{"compound": "AlO3Sc", "space_group": "C2/m, No. 12", "method": "DFT (r2SCAN)", "atomic volume [A^3/atom]": 11.3, "measured": "AlO3Sc (Pnma): volume = 9.30 Å³/atom (diffraction)"}
{"compound": "GeHf2O8Sn", "space_group": "Immm, No. 71", "method": "DFT (PBE)", "average nearest-neighbor distance around Sn (CN = 6) [Å]": 2.094}
{"compound": "C2SiTi", "space_group": "R3m, No. 160", "system": "neutral Ti self-interstitial (Ti_i), 28-atom cell, from the pure elements", "method": "rev-vdW-DF2", "remark": "doubtful: it includes the strain energy of another functional's geometry", "formation energy E_f [eV]": 2.02}
{"compound": "CoO3Y", "space_group": "R-3c, No. 167", "system": "(11-20) slab, 8.0 Å film", "method": "DFT (PBEsol)", "conduction band minimum below the vacuum level [eV]": 5.15}